V6O11 (P-1) by HSE -> highest magnetic moment on any atom 1.47 μ_B, Js 0.55 T, energy of the lowest non-ferromagnetic order relative to the ferromagnetic state 3 meV per magnetic atom
BaMnSe3 (C2/c) by r2SCAN+rVV10 -> shear elastic modulus 10 GPa, tensile modulus 28 GPa
BaK4Sb2 (R-3m) by r2SCAN+rVV10 -> net magnetic moment μ 0.00 μ_B/atom
Ga6Mn2Zr3 (Pmmn) by r²SCAN -> density ρ 7.13 g/cm^3, decomposition energy ΔEd (compound minus competing phases) -2 meV/atom, cohesion energy 4.23 eV per atom, electronic DOS g(EF) 0.57 per eV per atom
YBaF5 (C2/c) by r²SCAN -> net magnetic moment μ 0.00 μ_B/atom
Ti5As3 (P63/mcm) by PBEsol+DMFT at 600 K with a fixed double counting, paramagnetic -> DMFT gap in the paramagnetic phase 0.0 eV, DMFT mass enhancement 1.30, DMFT Sommerfeld coefficient per mole of formula units 32.1 mJ/(mol K²), maximum instantaneous local moment along a single axis (DMFT) 1.66 μ_B, largest dynamically screened local magnetic moment along a single axis in the paramagnetic phase (DMFT) 0.30 μ_B
LaCrGe3 (P63/mmc) by r²SCAN -> V/N 19.8 Å³/atom [expt.: volume 19.20 Å³/atom (295 K, diffraction)]
InZn2AgTe4 (I-42m) by r2SCAN+rVV10 -> net magnetic moment μ 0.00 μ_B/atom